DFT results

FeTeSe [Pmn21]
functional: AM05
remark: doubtful: the gap is so narrow that the bands may be inverted
effective mass of electrons: 1.22 m_0

ordered In0.25Ga0.75N [P3m1], -1.6% axial strain in the [0001] direction
functional: GGA-PBE
lattice parameter a: 3.317 Å
lattice constant c: 21.32 Å
mass per unit volume: 6.213 g/cc
avg. NN distance rNN: 1.973 Å
minimum first-shell coordination distance d_min of Ga: 1.932 Å
largest Ga–ligand distance in the first coordination shell: 2.007 Å

ordered Sn0.25Si0.75C [P-43m]
functional: GGA-PBEsol
theoretical band-gap energy: 1.68 eV

ordered PbS0.2Te0.8 [I4/mmm], biaxially strained by +1% in the (001) plane
functional: MACE-MPA-0 (machine-learned potential)
strain energy per atom: 2.012 meV per atom
avg. in-plane stress (+ = tension): 0.922 GPa

SC16 gallium monoarsenide, P = 4 GPa
functional: Tersoff (force field)
remark: doubtful: the result may have an error that comes from the set-up or the analysis
V/N: 19.6 Å^3/atom
measured: GaAs (F-43m) at ambient pressure: volume 22.59 Å³/atom (diffraction)

Sr2AlTaTe6 [C2/m]
functional: MACE-MPA-0 (machine-learned potential)
enthalpy of formation: -0.72 eV atom⁻¹

Co7Ni [Pmm2], +1.5% equibiaxial strain in (001), other strain components zero
functional: WC
DOS within ~0.2 eV of EF: 0.889 states/eV per atom
DOS spin polarization near EF: -63.50 %
largest single-site spin moment (m_max): 1.706 μB

Sn6P3I2Cl [C2/m], P = 0.5 GPa
functional: optB88-vdW
theoretical band-gap energy: 0.00 eV

In2GeSiO7 [Cm], biaxially strained by -1.5% in the (001) plane
functional: GGA-PBE
strain energy per atom: 3.139 meV per atom
avg. in-plane stress (+ = tension): -2.362 GPa

Ta2Nb2V3N7 [C2/m]
functional: r²SCAN
minimum first-shell coordination distance d_min of N: 1.980 Å
largest N–ligand distance in the first coordination shell: 2.293 Å

Hf4WSi5 [R-3m], P = 9 GPa
functional: r²SCAN
V/N: 17.3 Å^3/atom

InAlO3 [R3c], biaxially strained by +1% in the (0001) plane
functional: LDA
strain energy per atom: 3.045 meV per atom
avg. in-plane stress (+ = tension): 4.774 GPa

BiSbS3, sheet
functional: HSE06@PBE
theoretical band-gap energy: 1.19 eV

lead scandium tantalum oxide [Pmm2]
functional: r2SCAN+rVV10
effective mass of electrons: 0.33 m_0

PdAu2In3 [R3m], biaxially strained by +1% in the (0001) plane
functional: GGA-PBE
lattice parameter a: 4.652 Å
lattice constant c: 22.31 Å
mass per unit volume: 10.06 g/cc
avg. NN distance rNN: 2.765 Å
minimum first-shell coordination distance d_min of In: 2.720 Å
largest In–ligand distance in the first coordination shell: 3.499 Å

ordered Mg0.2Zn0.8O [R3m], biaxially strained by +3% in the (0001) plane
functional: LDA
reciprocal of the direction-averaged inverse hole effective mass: 0.451 m_0

barium metastannate [R-3c]
functional: GGA-PBE
remark: doubtful: it includes the strain energy of another functional's geometry
enthalpy of formation: -2.19 eV atom⁻¹

Zr3Ge3N8 [R-3m]
functional: HSE06@PBE
theoretical band-gap energy: 2.36 eV

titanium(III) oxide chloride, atomically thin sheet, both in-plane lattice constants changed by -2.4%
functional: LDA
DOS within ~0.2 eV of EF: 0.445 states/eV per atom
strain energy per atom: 12.32 meV per atom
average in-plane stress σ2D (+ tensile, − compressive): -4.176 N/m

BaSiN2 [P-6m2], at the lattice parameters of PbSiN2
functional: r2SCAN+rVV10
DOS within ~0.2 eV of EF: 0.596 states/eV per atom
avg. Fermi velocity vF: 4.407 10⁵ m/s

Sn2Pb5Si [P3m1]
functional: PET-OMat-S (machine-learned potential)
polycrystalline shear modulus in the Voigt-Reuss-Hill approximation: 8.01 GPa
E_Hill: 22.10 GPa
elastic modulus C11: 38.94 GPa
elastic modulus C12: 26.12 GPa
elastic modulus C13: 24.83 GPa
elastic modulus C33: 45.86 GPa

cobalt monophosphide [P-6m2]
functional: LDA
theoretical band-gap energy: 0.00 eV

Cd3SeTe2 [P3m1], P = 1.5 GPa
functional: bond-order (force field)
min. optical phonon freq. at Γ (imag. as negative): 36.13 cm^-1

ordered HgSe0.25Te0.75 [P-43m], -3.6% uniaxial deformation along [111], cell otherwise fixed
functional: Stillinger-Weber (force field)
min. optical phonon freq. at Γ (imag. as negative): 51.58 cm^-1

Ni3Hg2Ga [P4/mmm], -0.75% axial strain in the [110] direction
functional: GGA-PBE
lattice parameter a: 2.975 Å
lattice constant c: 9.948 Å
mass per unit volume: 12.20 g/cc
avg. NN distance rNN: 2.613 Å
minimum first-shell coordination distance d_min of Ga: 2.485 Å
largest Ga–ligand distance in the first coordination shell: 2.499 Å

rock-salt stannous telluride
functional: LDA
mass per unit volume: 6.744 g/cc
avg. NN distance rNN: 3.118 Å
lattice parameter a: 6.237 Å
mean bond length between the Te site and its 6 nearest neighbours: 3.118 Å
measured: density 6.452 g/cm³ (300 K), a = 6.298 Å (cubic)

Co2AgCu3 [Pm]
functional: revPBE
remark: doubtful: it includes the strain energy of another functional's geometry
enthalpy of formation: 0.24 eV atom⁻¹

Mg2CrMoO8 [Amm2], -2.25% uniaxial deformation along [100], cell otherwise fixed
functional: GGA-PBEsol
strain energy per atom: 2.187 meV per atom
longitudinal stress in uniaxial tension (+) or compression (−): -2.172 GPa

ZrCd2 [I4/mmm], biaxially strained by -1.5% in the (001) plane
functional: GGA-PBE
min. optical phonon freq. at Γ (imag. as negative): 84.50 cm^-1

Fe2Ni [P-3m1], biaxially strained by -2.4% in the (0001) plane
functional: GGA-PBE
net magnetic moment μ: 1.92 μB per atom

SnGeSi2O8 [Cmm2], -1% biaxial strain in the (001) plane
functional: r²SCAN
reciprocal of the direction-averaged inverse hole effective mass: 1.370 m_0
strain energy per atom: 2.962 meV per atom
avg. in-plane stress (+ = tension): -4.721 GPa

KNa3Ga6 [I4mm], +3% biaxial strain in the (001) plane, other dimensions held
functional: LDA
avg. NN distance rNN: 2.778 Å
minimum first-shell coordination distance d_min of Ga: 2.465 Å
largest Ga–ligand distance in the first coordination shell: 3.324 Å